Computed values

[r2SCAN] LiIrGa2 in Fm-3m: lattice parameter a = 6.030 Å, density = 10.26 g/cm^3, mean NN distance = 2.611 Å, distance from gallium to the closest atom in its first coordination shell = 2.611 Å, longest Ga bond length in the first coordination shell = 2.611 Å; vs experimental value: a = 6.032 Å (295 K, powder X-ray diffraction)
[PBEsol] SnS2 in I-42d, no. 122 (remark: doubtful): lattice parameter a = 5.710 Å
[r2SCAN] GeCSi6 in Cm, no. 8: lattice parameter a = 12.84 Å, lattice constant b = 3.662 Å, length of lattice vector c = 6.180 Å, density = 2.906 g/cm^3, mean NN distance = 2.147 Å, ∠(a, c) of the conventional cell = 95.68 deg
[PBE] SiSn in C2/c, -0.5% biaxial strain in the (001) plane: lattice parameter a = 8.537 Å, lattice constant b = 8.533 Å, length of lattice vector c = 7.298 Å, density = 4.470 g/cm^3, mean NN distance = 2.501 Å, distance from silicon to the closest atom in its first coordination shell = 2.381 Å
[PBEsol] ZnMnAsBr in P3m1, no. 156, external pressure of 4 GPa: lattice parameter a = 3.665 Å, length of lattice vector c = 6.381 Å, density = 6.154 g/cm^3, mean NN distance = 2.553 Å, average distance from the Zn site to its 7 nearest neighbors = 2.687 Å
[r2SCAN] In4Au in Ccce, no. 68: lattice parameter a = 6.429 Å, lattice constant b = 12.07 Å, length of lattice vector c = 6.426 Å, density = 8.741 g/cm^3, mean NN distance = 2.860 Å, distance from gold to the closest atom in its first coordination shell = 2.860 Å
[PBE] Ru4Nb3Ti in P4/mmm, no. 123, -2.4% (001) biaxial strain: lattice parameter a = 6.209 Å, length of lattice vector c = 3.240 Å, density = 9.718 g/cm^3, mean NN distance = 2.706 Å, distance from niobium to the closest atom in its first coordination shell = 2.729 Å, longest Nb bond length in the first coordination shell = 3.240 Å
[PBEsol] IrRhCu6 in P-6m2, +2.4% biaxial strain in the (0001) plane: lattice parameter a = 5.290 Å, length of lattice vector c = 4.104 Å, density = 11.29 g/cm^3, mean NN distance = 2.552 Å, distance from copper to the closest atom in its first coordination shell = 2.546 Å, longest Cu bond length in the first coordination shell = 2.690 Å